DFT results

Formula, Symmetry, System, Functional, Remark, Computed bandgap [eV], measured
ordered TiSnS2Te1.5Se0.5, -, sheet, DFT (PBE), -, 0.00, -
Hf3CN2, Immm, -, DFT (LDA), -, 0.00, -
α-magnesium chloride, -, -, HSE06@PBE, -, 6.96, band gap = 9.2 eV
Ga6Te5S, -, sheet, HSE06@PBE, -, 2.22, -
CoCu3, Cmcm, -, DFT (PBE), -, 0.00, -
Cs2AgInCl6 double perovskite, Fm-3m, -, DFT (r2SCAN), -, 1.43, -
YTaSe6, Pm, "sheet, 2 layers", DFT (r2SCAN), -, 0.00, -
CuPt-ordered InGaP2, R3m, "(11-20) surface, 4.0 Å film", HSE06@PBE, -, 2.53, "bulk Ga0.5In0.5P (CuPt-ordered, R3m): band gap = 1.85 eV (298 K, ordered alloy, smallest gap observed)"
Ta2NbC3, Immm, "(001) surface plane, 18.9-Å-thick slab", DFT (LDA), -, 0.00, -
rhombohedral molybdenum disulfide, -, -, HSE06@PBE, -, 1.23, -
ordered SrClBr0.5I0.5, R3m, -, DFT (PBE), -, 4.24, -
PbCdSSe, R3m, "(11-20) surface, 4.2 Å film", DFT (PBE), -, 1.93, -
Co3Ag, Pm-3m, -, DFT (r2SCAN), -, 0.00, -
K4HfCS6, Imm2, "(010) surface plane, 17.0-Å-thick slab", rSCAN, -, 1.93, -
Hg2InGa3Se8, C2, -, DFT (r2SCAN), -, 1.25, -
SiGe, P63mc, -, HSE06@PBE, -, 0.93, "Si0.5Ge0.5 (alloy, amorphous): optical gap = 1.45 eV (film, hydrogenated a-Si,Ge:H, about 50 at.% Ge, glow discharge, Tauc plot)"
Ge2SSe, Pmc21, "sheet, 2 layers", hybrid DFT (HSE06), "doubtful: the step to a band edge, which was taken from another method's bands, may not hold here", 1.82, "bulk Ge2SSe (alloy, Pnma): band gap = 1.38 eV (polarised absorption and photoreflectance)"
ordered AlP0.6As0.4, R3m, -, HSEsol, -, 1.87, -
NaInS2, R-3m, "(11-20) surface, 3.8 Å film", HSE06@PBE, -, 3.54, bulk NaInS2 (R-3m): band gap = 2.3 eV
GaAl2P3, Imm2, -, HSE06@PBE, -, 2.30, -
Ti2GeO6, C222, -, GW (G₀W₀@PBE), -, 6.30, -
D022 titanium trialuminide, -, -, BLYP, -, 0.00, "TiAl3 (phase not stated): band gap = 0 eV (metallic, no gap)"
InGa2P3, Cmc21, "(110) surface plane, 3.9-Å-thick slab", PBEsol+D3, -, 2.13, -
calcium diantimonide (CaSb2), Cmcm, "(100) surface plane, 11.4-Å-thick slab", DFT (LDA), -, 0.00, "bulk CaSb2 (P21/m): band gap = 0 eV (a metal, no gap)"
δ-AuSn, P63/mmc, "(11-20) surface, 8.6 Å film", DFT (PBE), -, 0.00, "bulk AuSn (B8_1, P63/mmc): band gap = 0 eV (a metal, no gap)"
CdScInO4, R3m, "(11-20) surface plane, 8.7-Å-thick slab", DFT (PBE), -, 1.46, -
Mo2Co2NiSi4, P3m1, -, DFT (PBEsol), -, 0.00, -
zinc-blende cadmium telluride, -, "(110) surface plane, 11.7-Å-thick slab", hybrid DFT (HSE06), -, 1.98, bulk CdTe (F-43m): band gap = 1.45 eV (bulk)
zinc-blende InP, F-43m, "(110) surface, 4.2 Å film", HSE06@PBE, -, 2.38, bulk InP (F-43m): band gap = 1.35 eV (300 K)
CuPt-ordered In0.5Al0.5P, -, "(11-20) surface plane, 6.0-Å-thick slab", DFT (PBEsol), -, 0.56, "In0.5Al0.5P (alloy, F-43m): smallest direct gap = 2.61 eV (film, 6e+17 carriers per cm³, p-type cladding layer in laser structure, photoreflectance)"
Li2ZrMoO6, R3, -, revTPSS, -, 2.69, -
hexagonal diamond Si, P63/mmc, "(11-20) surface, 5.7 Å film, hydrogen-capped", hybrid DFT (HSE06), -, 2.95, "bulk Si (4-layer polytype, P63/mmc): band gap = 1.2 eV (optical transmission)"